Calculated properties

PBE0 run on fluorite ThO2 finished: volume = 14.5 Å³ per atom [observed: volume 14.57 Å³/atom (diffraction)]
hybrid DFT (HSE06) run on reedmergnerite (NaSi3BO8) finished: calculated band gap = 7.08 eV
LAK run on Nowotny–Juza ZnLiN, r²SCAN-relaxed geometry finished: calculated band gap = 1.42 eV [observed: band gap 1.98 eV (photoacoustic spectroscopy)]
BLYP run on halite (NaCl) finished: static permittivity = 7.2 [observed: static permittivity 5.9 (rocksalt, at 1 kHz)]
rev-vdW-DF2 run on cyanospinel K2HgC4N4 finished: isotropic shear modulus = 2.26 GPa, isotropic Young's modulus = 6.50 GPa, isotropic Poisson's ratio = 0.437, elastic constant C11 = 21.9 GPa, elastic constant C12 = 15.0 GPa, elastic constant C13 = 15.0 GPa
AFQMC, under hydrostatic pressure run on wulfenite (PbMoO4) (I41/a), on the r2SCAN structure (remark: in a supercell of 12 atoms, carried to the infinite crystal by the RPA) finished: bulk modulus = 69 GPa [observed: bulk modulus 64 GPa (scheelite, single crystal, single-crystal x-ray diffraction up to 4 GPa)]
vdW-DF2 run on alpha-MnAs (P63/mmc) finished: net moment = 1.64 μB per atom [observed: saturation moment per atom 1.7 μB (NiAs type, extrapolated to 0 K, magnetization)]
DFT (PBE) run on hcp Re finished: longitudinal speed of sound = 5.38 km/s, transverse speed of sound = 2.90 km/s, Debye temperature = 391 K [observed: longitudinal speed of sound 5360 m/s (hcp, 293 K), transverse speed of sound 2.93 km/s (hcp), Debye temperature 430 K (low-temperature value)]
hybrid DFT (HSE06) run on hexagonal Na3Sb finished: volume = 29.1 Å³ per atom [observed: volume 29.48 Å³/atom (diffraction)]
r²SCAN+D4 run on Cr5TlSe8 (C2/m) finished: lattice constant a = 18.806 Å, lattice constant b = 3.675 Å, lattice constant c = 9.088 Å, cell angle β = 104.77 degrees [observed: a = 18.699, b = 3.594, c = 8.942 Å (diffraction, on the paper's own axes)]
hybrid DFT (HSE06) run on TiBa2Ge2O8 (Cmm2) finished: calculated least direct gap = 5.68 eV
r²SCANh run on rutile NiF2 finished: calculated least direct gap = 5.09 eV [observed: band gap 9.0 eV]
G0W0 from r²SCAN run on IrS2 (Pnma), on the r2SCAN structure finished: calculated band gap = 1.02 eV [observed: optical gap 0.9 eV (300 K, direct)]
optB88-vdW run on Mo3Ni2O8 (P63mc) finished: calculated least direct gap = 0.26 eV
DFT (PBE) run on CuAlTe2 (I-42d) finished: energy of formation = -0.34 eV per atom
hybrid DFT (HSE06) run on rock-salt YN (Fm-3m) finished: calculated least direct gap = 1.54 eV [observed: smallest direct gap 1.45 eV (powder, optical absorption edge)]